Computed values

Compound; Symmetry; System; Theory; Remark; Result; experiment
trigonal indium scandium aluminum nitride (InSc3Al2N6); P3m1; -; SevenNet-0 (machine-learned potential); -; min. optical phonon freq. at Γ (imag. as negative) 63.29 cm^-1; -
cubic Li3Bi; -; +2.4% biaxial strain in (001), no Poisson relaxation; DFT-PBE; -; "hole eff. mass (directional harmonic avg.) 0.218 m_e; strain energy 4.095 meV per atom; mean in-plane stress (negative in compression) 1.326 GPa"; -
monoclinic As1 B3 In3 N5; Cm; -; DFT-PBEsol; -; cell volume per atom 12.9 Å3/atom; -
monoclinic manganese mercury telluride (MnHg2Te3); Cm; -; optB86b-vdW+U; -; magnetic moment per atom 0.00 μB per atom; -
cubic perovskite KPbBr3; -; -; DFT-PBEsol; -; E_form -1.29 eV atom⁻¹; -
cubic LaAlO3; Pm-3m; -; PET-MAD-S 1.6 (machine-learned potential); without LO-TO splitting; highest optical phonon frequency at Γ 654 cm^-1; -
monoclinic iridium platinum silicide (IrPt3Si4); Pm; -; DFT-PBE; -; min. optical phonon freq. at Γ (imag. as negative) 31.63 cm^-1; -
TiSnO4; Pnc2; -1.6% uniaxial strain along [010]; DFT-PBE; doubtful; hole eff. mass (directional harmonic avg.) 1.836 m_e; -
tetragonal barium zirconium titanium oxide (Ba2ZrTiO6); P4/mmm; biaxial ε_∥ = -1%, (110) plane; DFT-PBE; -; "strain energy 3.119 meV per atom; mean in-plane stress (negative in compression) -3.363 GPa"; -
LaScBr4Cl2; Pm; -1.5% uniaxial strain along [001]; PET-OMat-S+D3(BJ) (machine-learned potential); -; cell volume per atom 28.7 Å3/atom; -
cubic Ag; Fm-3m; -; DFT-PBEsol; -; cell volume per atom 16.7 Å3/atom; volume = 17.06 Å³/atom (diffraction)
monoclinic hafnium vanadium oxide (HfVO4); Pc; -; DFT-PBEsol; -; cell volume per atom 10.4 Å3/atom; -
monoclinic ordered GaP0.25As0.75; Pc; -; DFT-PBE; -; cell volume per atom 23.3 Å3/atom; -
orthorhombic scandium germanide (ScGe); Cmcm; -; DFT-PBE; -; "lattice parameter a 4.022 Å; b-axis lattice constant 10.13 Å; c-axis lattice parameter 3.787 Å; ρ_calc 5.062 g/cm³; mean nearest-neighbour (NN) spacing 2.702 Å"; a = 4.007, b = 10.06, c = 3.762 Å (powder, diffraction, on the paper's own axes)
magnesium tin bromide (Mg2SnBr6); -; ultrathin sheet, under an in-plane biaxial strain of +1.5%; HSE06@PBE; -; ionization energy 7.04 eV; -
monoclinic Bi1 Sb1 Se1 Te2; Pm; shear strain of +3% between the [010] and [100] directions; PBE+D3(BJ); doubtful: the gap is so narrow that the bands may be crossed or inverted; computed band gap 0.10 eV; -